First-principles data

## Hg5Te4Se (R3m, #160)
HSE06+D3 results
cell volume per atom: 32.4 Å³/atom

## TiNb5C4 (C2/m, #12)
r2SCAN results
cell volume per atom: 12.9 Å³/atom

## L12 Fe3Al (Pm-3m, #221)
r2SCAN results
cell volume per atom: 12.1 Å³/atom

## ZrNb2C2 (R3m, #160)
r2SCAN results
cell volume per atom: 13.8 Å³/atom

## In3GaN4 (Cm, #8)
HSE06 results
cell volume per atom: 14.4 Å³/atom

## BaIrO3 (C2/c, #15)
r2SCAN results
cell volume per atom: 13.7 Å³/atom
experiment: BaIrO3 (Pm-3m): volume = 13.79 Å³/atom (diffraction)

## SrMn4O8 (C2/m)
r2SCAN+U results
cell volume per atom: 13.9 Å³/atom

## Na3ScCl6 (P21/c, #14)
r2SCAN results
cell volume per atom: 23.5 Å³/atom

## Mg2C3 (C2/m, #12)
r2SCAN results
cell volume per atom: 10.8 Å³/atom

## Co2Al5 (P63/mmc, #194)
r2SCAN results
cell volume per atom: 13.4 Å³/atom
experiment: volume = 13.67 Å³/atom (diffraction)

## Ba8V7O22 (R-3m)
r2SCAN results
cell volume per atom: 15.0 Å³/atom
experiment: volume = 14.90 Å³/atom (diffraction)

## cubic BaZrO3 (Pm-3m, #221)
HSE06 results
cell volume per atom: 14.7 Å³/atom
experiment: volume = 14.73 Å³/atom (diffraction)